DFT results

Task: estimate the hybrid DFT (HSE06) result for ScAgS<sub>2</sub> (P3m1).
Answer: computed band gap 2.58 eV

Task: estimate the DFT-PBEsol result for ScIn<sub>2</sub>N<sub>3</sub> (Cmc2<sub>1</sub>).
Answer: reciprocal of the direction-averaged inverse hole effective mass 0.777 m_e, Voigt–Reuss–Hill shear modulus 49.33 GPa, Young's modulus E in the Hill approximation 132.4 GPa, Voigt-Reuss-Hill Poisson ratio ν<sub>VRH</sub> 0.342 and polycrystalline P-wave velocity 5.932 km/s

Task: estimate the DFT (r2SCAN) result for ZrCuGaAl (Pmmm).
Answer: room-temperature resistivity 15.5 μΩ-cm

Q: What does r²SCAN0 give for AgBSe<sub>2</sub> (Cc) (P = 4 GPa)?
A: The computed band gap is 2.15 eV.

Task: estimate the r²SCAN+D4 result for monoclinic Cu<sub>2</sub>SiS<sub>3</sub> (+3.6% strain applied along the [001] axis).
Answer: total (electronic + ionic) dielectric constant 10.2

Task: estimate the hybrid DFT (HSE06) result for Mo<sub>2</sub>AlC (R-3m) (constrained to the Ti<sub>2</sub>AlC lattice) (remark: without LO-TO splitting).
Answer: top zone-centre optical mode 639 cm^-1

Q: What does DFT (r2SCAN) give for B8 beryllium telluride?
A: The mass per unit volume is 5.843 g/cm3, the average nearest-neighbor distance is 2.689 angstrom, the lattice parameter a is 3.855 angstrom, the unit cell dimension c is 6.035 angstrom and the d<sub>min</sub>(Be–any atom) is 2.689 angstrom.
In experiments on BeTe (zincblende, F-43m), the density is 5.09 g/cm³ (calculated (X-ray) density).

Q: What does TASK give for Au<sub>2</sub>GeO<sub>3</sub> (Cc)?
A: The conduction-band effective mass is 0.53 m_e.

Task: estimate the r²SCAN+SOC result for AuPbAs (P3m1) (on the lattice of AuSbAs).
Answer: DOS near E<sub>F</sub> (about ±0.2 eV) 0.459 states/eV per atom

Q: What does DFT (LDA) give for YZrSnC (P-3m1)?
A: The average volume per atom is 19.1 Å³/atom.

Task: estimate the DFT-PBEsol result for SrLaPS (R3m).
Answer: softest optical mode frequency at q = 0 (negative if unstable) 99.93 cm^-1

Q: What does DD-RSH-CAM+SOC give for ottemannite tin sesquisulfide ((001)-plane biaxial strain: -1%)?
A: The computed band gap is 1.32 eV.
In the lab, unstrained Sn2S3 (Pnma) shows a band gap of 1.1 eV (single crystal, XPS and inverse photoemission).

Q: What does DFT-PBEsol give for TaRhZn<sub>2</sub> (P4mm) (remark: without LO-TO splitting)?
A: The top zone-centre optical mode is 201 cm^-1.

Task: estimate the DFT-PBEsol result for Ca<sub>2</sub>LaAl<sub>9</sub> (R-3m).
Answer: softest optical mode frequency at q = 0 (negative if unstable) 99.77 cm^-1, e-ph resistivity at 300 K (I ∥ ab) 30.04 μΩ-cm, phonon-limited resistivity along the c axis at 300 K 36.60 μΩ-cm, e-ph coupling constant 0.475 and electron mean free path λ (300 K) 6.133 nm

Q: What does r²SCAN+D3(BJ) give for TiPt<sub>2</sub>Se<sub>4</sub>Te<sub>2</sub> (P-3m1) (+1% strain applied along the [11-20] axis)?
A: The softest optical mode frequency at q = 0 (negative if unstable) is 26.43 cm^-1.

Q: What does DFT-PBEsol give for Sc<sub>2</sub>AlN<sub>3</sub> (Pmmm)?
A: The softest optical mode frequency at q = 0 (negative if unstable) is 113.0 cm^-1.